ordered Ge0.25Si0.75 [#63]
functional: PET-OMAD-S (machine-learned potential)
remark: without LO-TO splitting
highest-frequency Γ mode without LO–TO splitting: 483 1/cm
experimental value: Ge0.25Si0.75 (diamond-type random alloy, Fd-3m): highest zone-centre phonon = 502 cm⁻¹ (film, 300 K, Raman scattering)

Cd1 I4 Li2 [#111]
functional: DFT (PBEsol)
remark: without LO-TO splitting
highest-frequency Γ mode without LO–TO splitting: 309 1/cm

Ir3 Nb1 Si4 [#146]
functional: r2SCAN meta-GGA
remark: without LO-TO splitting
highest-frequency Γ mode without LO–TO splitting: 446 1/cm

B2 Cd1 Ge1 O6 [#148]
functional: DFT-LDA
remark: without LO-TO splitting
highest-frequency Γ mode without LO–TO splitting: 1256 1/cm